DFT results

formula & space group & case & expt. & method & remark & result \\
\hline
VW$_{2}$ intermetallic & No. 69 & biaxial ε$_{∥}$ = +1.6%, (001) plane & - & RPBE & - & D(E) averaged from about 0.2 eV below to about 0.2 eV above E$_{F}$ 0.593 states/eV per atom; avg. Fermi velocity v$_{F}$ 5.721 10⁵ m/s; total energy per atom referenced to zero strain 9.769 meV per atom; average in-plane stress (σ$_{xx}$ + σ$_{yy}$)/2 (tensile > 0) 6.298 GPa \\
titanium selenide TiSe & No. 194 & +2.4% equibiaxial strain in (0001), other strain components zero & - & DFT-PBEsol & - & D(E) averaged from about 0.2 eV below to about 0.2 eV above E$_{F}$ 0.679 states/eV per atom; total energy per atom referenced to zero strain 14.65 meV per atom; average in-plane stress (σ$_{xx}$ + σ$_{yy}$)/2 (tensile > 0) 5.501 GPa \\
LaNi$_{4}$Au intermetallic & No. 187 & - & - & DFT-PBEsol & - & D(E) averaged from about 0.2 eV below to about 0.2 eV above E$_{F}$ 0.979 states/eV per atom; spin polarization around the Fermi energy -43.41 %; largest local magnetic moment (spin contribution) 0.283 μB \\
L11 NiCu & No. 166 & at p = 3 GPa & - & DFT-PBE & doubtful & D(E) averaged from about 0.2 eV below to about 0.2 eV above E$_{F}$ 0.863 states/eV per atom; spin polarization around the Fermi energy -20.84 % \\
niobium tungsten molybdenum silicide NbWMoSi$_{6}$ & No. 107 & - & - & DFT (LDA) & - & D(E) averaged from about 0.2 eV below to about 0.2 eV above E$_{F}$ 0.222 states/eV per atom \\
Co3Sn2S2 & R-3m & -3% biaxial strain in the (11-20) plane, other dimensions held & unstrained Co3Sn2S2 (rhombohedral shandite, R-3m): ordered moment = 0.3 μB (for Co, earlier transport measurements as cited) & DFT (LDA) & - & D(E) averaged from about 0.2 eV below to about 0.2 eV above E$_{F}$ 0.651 states/eV per atom; spin polarization around the Fermi energy 3.62 %; largest local magnetic moment (spin contribution) 0.135 μB; total energy per atom referenced to zero strain 27.97 meV per atom; average in-plane stress (σ$_{xx}$ + σ$_{yy}$)/2 (tensile > 0) -10.94 GPa \\
strontium iridium oxide Sr$_{2}$IrO$_{4}$ & No. 139 & - & - & DFT (LDA) & - & D(E) averaged from about 0.2 eV below to about 0.2 eV above E$_{F}$ 0.549 states/eV per atom \\
V$_{2}$CSi & No. 166 & constrained to the Ta$_{2}$CSi lattice & - & DFT-PBEsol & - & D(E) averaged from about 0.2 eV below to about 0.2 eV above E$_{F}$ 1.145 states/eV per atom; avg. Fermi velocity v$_{F}$ 2.649 10⁵ m/s \\